Task: estimate the HSE06 hybrid DFT result for Bi3RuSc2O9 in P-3m1 (on the lattice of Bi3RuFe2O9).
Answer: largest spin moment on one atom 1.103 μB

Task: estimate the vdW-DF2 result for ilmenite nickel titanium oxide in R-3 (+2% [0001] uniaxial strain, lateral dimensions fixed).
Answer: largest spin moment on one atom 1.540 μB
Experiment gives unstrained NiTiO3 (trigonal, R-3) an ordered moment of 2.2 μB (for Ni, 4.2 K).

Task: estimate the r2SCAN+D4 result for a sheet of cupric chloride (CuCl2) (in-plane uniaxial ε = -2.4%, ⊥ shortest lattice translation).
Answer: largest spin moment on one atom 0.553 μB

Task: estimate the PBEsol+SOC result for C4H10Br2CuN10 in P-1 (at p = 8 GPa).
Answer: largest spin moment on one atom 0.496 μB and largest orbital moment on one atom, in size 0.018 μB

Q: What does DSH give for cesium gadolinium sulfide (CsGdS2) in P63/mmc?
A: The largest spin moment on one atom is 6.951 μB.

Task: estimate the DFT (PBEsol) result for Cs2VF2I4 in I4/mmm.
Answer: largest spin moment on one atom 0.960 μB

Task: estimate the AM05 result for intermetallic CrPd6Zn in P4/mmm (up-up-down magnetic order).
Answer: largest spin moment on one atom 2.480 μB

Task: estimate the r2SCAN meta-GGA result for InFeTa2O8 in Cm.
Answer: largest spin moment on one atom 4.141 μB

Q: What does HSE06 hybrid DFT give for H4NiO2Br2 in C2/m?
A: The largest spin moment on one atom is 1.659 μB.

Task: estimate the DFT-LDA result for CrGa in Fd-3m (on the lattice of CrAl).
Answer: largest spin moment on one atom 1.582 μB

Q: What does revTPSS give for SrCu3Sn4O12 in Im-3?
A: The largest spin moment on one atom is 0.619 μB.

Task: estimate the DFT (PBEsol) result for sodium osmium chloride (Na2OsCl6) in R-3.
Answer: largest spin moment on one atom 1.464 μB

Task: estimate the r2SCAN meta-GGA result for Sr3Fe2Ge4O14 in C2.
Answer: largest spin moment on one atom 4.090 μB

Task: estimate the DFT-LDA result for calcium nickel oxide (CaNiO) in P42/mmc (fixed CaNiN cell).
Answer: largest spin moment on one atom 0.000 μB, Poisson's ratio (Hill average) 0.299, longitudinal speed of sound in a polycrystal 6.399 km/s, transverse speed of sound in a polycrystal 3.429 km/s and elastic Debye temperature 473.8 K

Q: What does BLYP give for magnesium vanadium oxide (MgV2O4) in I41/amd (at p = 2.5 GPa)?
A: The largest spin moment on one atom is 1.550 μB.
When MgV2O4 (I41/amd) at ambient pressure is measured, the ordered moment is 0.7 μB (for V, neutron diffraction).

Q: What does HSE06+D3(BJ) give for vanadium tin selenide (VSn3Se8) in P-3m1 (-0.75% biaxial strain parallel to (0001))?
A: The largest spin moment on one atom is 1.447 μB.